Computed values

CoPt₃GeSi₃ (Pm, No. 6) (-0.75% uniaxial strain parallel to [100]) was studied in DFT-PBE, where its average DOS within approximately ±0.2 eV of the Fermi level equals 0.306 states/eV per atom, its strain energy per atom equals 0.464 meV/atom and its uniaxial stress (tension positive) equals -1.401 GPa.
Within DFT-PBE, C15 CaNi2 (Fd-3m) is found to have an average DOS within approximately ±0.2 eV of the Fermi level of 0.921 states/eV per atom, a Voigt–Reuss–Hill shear modulus of 42.47 GPa, an aggregate Young's modulus Y (VRH) of 110.3 GPa, a second-order elastic constant C11 of 137.4 GPa, a second-order elastic constant C12 of 68.13 GPa and a second-order elastic constant C44 of 48.69 GPa.
MgZn₂Te₃ (Cm, No. 8) (+3% strain along the [100] axis, no transverse cell relaxation) was studied in DFT-PBEsol (remark: without LO-TO splitting), where its highest-frequency Γ mode without LO–TO splitting equals 273 cm⁻¹.
Ga4AlAsPSb3 (Cm) (+3% uniaxial strain along [001]) was studied in DFT (r2SCAN), where its average volume per atom equals 26.3 Å³/atom.
FeNi₂ (I4/mmm, No. 139) was studied in MS2, where its magnetic moment equals 1.35 Bohr magnetons per atom. In experiments on FeNi2 (alloy, Fm-3m), the saturation moment per atom is 1.444 μB (2 K, SQUID).
Within DFT-PBEsol, ordered Ge₀.₅Si₀.₅O₂ (C222₁, No. 20) (+1% uniaxial strain parallel to [001]) is found to have an average volume per atom of 13.6 Å³/atom.
Within DFT-PBE, InGaTiAs3 (P3m1) is found to have an average volume per atom of 26.1 Å³/atom.
YGa2AlO6 (R3) was studied in MACE-MPA-0+D3(BJ) (machine-learned potential), where its formation energy per atom equals -2.73 eV/atom.
Within DFT-PBE, MgCdSn₂O₆ (R3, No. 146) (biaxially strained by +2% in the (0001) plane) (remark: doubtful) is found to have an orientationally averaged effective hole mass (harmonic average) of 2.256 mₑ.
B2 YZn (Pm-3m) was studied in DFT-PBEsol, where its B0 equals 66 GPa. Experiment gives YZn (Pm-3m) a bulk modulus of 64.2 GPa (single crystal, from single-crystal elastic constants).
Within mBJ, rutile SnO₂ is found to have an orientationally averaged effective hole mass (harmonic average) of 1.730 mₑ.
NaAgCl2 (P4/mmm) was studied in DFT-PBE (remark: without LO-TO splitting), where its highest-frequency Γ mode without LO–TO splitting equals 189 cm⁻¹.